formula & space group & method & volume [A^3/atom] & measured \\
\hline
orthorhombic TaTi & Cmmm & DFT-r2SCAN & 17.6 & - \\
Mg2Pd & I4/mcm & PET-OMat-S (machine-learned potential) & 19.3 & - \\
triclinic Ru$_5$V & P1 & SOGGA & 13.2 & - \\
tetragonal Ba$_2$O & P4/nmm & DFT-r2SCAN & 41.7 & - \\
hexagonal Al$_3$CuTi$_2$ & P6$_3$/mmc & DFT-r2SCAN & 15.1 & - \\
tetragonal ordered Mg$_{1.5}$Zn$_{0.5}$In & P4/mmm & DFT-r2SCAN & 20.9 & - \\
hexagonal BeNaP & P-6m2 & DFT-r2SCAN & 17.3 & - \\
monoclinic SnCuS$_3$ & P2$_1$/m & rev-vdW-DF2 & 22.4 & - \\
Hf4Zr4Mo3WIr4 & P-43m & DFT (LDA) & 16.9 & - \\
tetragonal Pd$_4$Mo$_4$VTi$_3$ & I4mm & DFT-r2SCAN & 15.3 & - \\
trigonal Zn$_2$YBaGe$_2$ & P-3m1 & DFT-r2SCAN & 23.6 & - \\
Ga2AlInSe6 & Cm, monoclinic & HSE06+D3 & 24.4 & - \\
cubic InRh$_4$Se$_8$ & F-43m & DFT-PBEsol & 22.5 & - \\
tetragonal Al$_8$Au$_4$Ca & I4/mmm & DFT-r2SCAN & 17.4 & - \\
lithium niobate-type magnesium titanate & - & rigid-ion Morse (force field) & 10.3 & MgTiO3 (R-3): volume = 10.26 Å³/atom (diffraction) \\
orthorhombic V$_3$Ta$_3$N$_{10}$ & Amm2 & MACE-MPA-0 (machine-learned potential) & 11.9 & - \\